{"formula": "Be1 Cd1 Hg1 S3", "sg": "Cm", "xc": "r²SCAN", "lowest Γ-point phonon frequency excluding acoustic modes (imaginary reported as negative) [cm-1]": 34.99, "κl,avg (300 K) [W/mK]": 2.385, "direction-averaged lattice contribution to the thermal conductivity at 300 K with every element isotopically pure [W/mK]": 2.401}
{"formula": "BFCl2", "sg": "Cmcm", "case": "at 1.5 GPa", "xc": "RS-DDH", "computed min. direct gap [eV]": 9.086}
{"formula": "Cd1 Ga3 Sc2", "sg": "P3m1", "xc": "PBEsol", "ρ(300 K) [μΩ cm]": 40.8}
{"formula": "Ba4 O5 Sr1", "sg": "I4/m", "case": "under +2.25% shear between [110] and [001]", "xc": "rigid-ion Morse (force field)", "total energy per atom referenced to zero strain [meV per atom]": 0.591, "shear stress [GPa]": 0.420}
{"formula": "wurtzite ZnTe", "sg": "P63mc", "case": "-2.4% biaxial strain in the (10-10) plane", "xc": "r²SCAN", "total energy per atom referenced to zero strain [meV per atom]": 10.22, "⟨σ∥⟩ (tension positive) [GPa]": -2.438}
{"formula": "Au1 Ge1 Pd1 Si1 Sr1", "sg": "C2", "xc": "r²SCAN", "average volume per atom [Å³/atom]": 19.8}
{"formula": "Bi1 Ca1 Mg1 P1 Sr1", "sg": "Cmc2₁", "xc": "PBEsol", "remark": "doubtful", "εs": 18.1}
{"formula": "Ge1 O4 Ti1", "sg": "Cmmm", "case": "at the lattice parameters of GeSiO₄", "xc": "HSE06", "computed E_gap [eV]": 3.24}
{"formula": "Au1 Ba1 Bi1 Sr1", "sg": "F4̄3m", "xc": "HSE06", "computed min. direct gap [eV]": 1.180, "harmonic mean of the directional hole effective masses [m₀]": 0.228, "polycrystalline shear modulus in the Voigt-Reuss-Hill approximation [GPa]": 18.05, "VRH Young's modulus [GPa]": 45.98, "C11 [GPa]": 70.55, "C12 [GPa]": 15.50}
{"formula": "Ag1 Zr5", "sg": "P4/mmm", "xc": "PBEsol", "ρ(300 K) [μΩ cm]": 70.9}
{"formula": "Ba1 O6 Pb1 W1", "sg": "P312", "case": "pressurized to 2 GPa", "xc": "HSE06", "computed min. direct gap [eV]": 2.716}
{"formula": "Bi1 Ga4 N1 P2", "sg": "R3m", "xc": "HSE06", "ΔEf [eV per atom]": -0.06}
{"formula": "Br1 Cl5 Cs1 Ga1 Ge1", "sg": "P1", "xc": "LDA", "average volume per atom [Å³/atom]": 30.1}
{"formula": "InPbI2Br", "sg": "Cm", "case": "on the lattice of InSnI2Br", "xc": "HSE06", "computed min. direct gap [eV]": 2.142}
{"formula": "CdS (cadmium sulfide)", "sg": "R3m", "xc": "r²SCAN", "remark": "without LO-TO splitting", "top zone-centre optical mode [cm-1]": 295, "measured": "CdS (F-43m): highest zone-centre phonon 246 cm⁻¹ (film, 4.1 nm, 100 K, in situ resonant Raman)"}
{"formula": "Lu1 Ni2 Si2", "sg": "I4/mmm", "case": "-2% strain applied along the [100] axis", "xc": "r²SCAN", "lowest Γ-point phonon frequency excluding acoustic modes (imaginary reported as negative) [cm-1]": 140.8}
{"formula": "Mg4 O1 Sb2", "sg": "I4/mmm", "case": "at the lattice parameters of Mg₄Bi₂O", "xc": "PBEsol", "remark": "without LO-TO splitting", "top zone-centre optical mode [cm-1]": 340}
{"formula": "Sb3Al3N2As4", "sg": "P3m1", "xc": "r²SCAN", "remark": "without LO-TO splitting", "top zone-centre optical mode [cm-1]": 608}
{"formula": "Pt", "sg": "Fm-3m", "case": "+2% uniaxial strain along [111]", "xc": "r²SCAN", "average volume per atom [Å³/atom]": 15.4, "measured": "unstrained Pt (Fm-3m): volume 15.09 Å³/atom (diffraction)"}
{"formula": "Ba2 Br1 Cl1 Mg1 S2", "sg": "I4mm", "xc": "HSE06", "computed E_gap [eV]": 3.52}
{"formula": "C1 Hf3 N3 Ta1", "sg": "Pm3̄m", "xc": "r²SCAN", "D(E) averaged from about 0.2 eV below to about 0.2 eV above EF [states/eV per atom]": 0.296}
{"formula": "Ge1 Si7", "sg": "I4̄2m", "case": "under biaxial strain of +3% in the (001) plane", "xc": "PBEsol", "total energy per atom referenced to zero strain [meV per atom]": 17.69, "⟨σ∥⟩ (tension positive) [GPa]": 4.444}
{"formula": "Co2Al2SnSi", "sg": "Imma", "xc": "r²SCAN", "net magnetic moment μ [μB/atom]": 0.19}
{"formula": "Fe1 Mn1 Si4", "sg": "P4/mmm", "xc": "LAK", "D(E) averaged from about 0.4 eV below to about 0.4 eV above EF [states/eV per atom]": 0.343, "spin polarisation of the electronic states near the Fermi level [%]": -13.28, "maximum local spin moment [μB]": 0.875}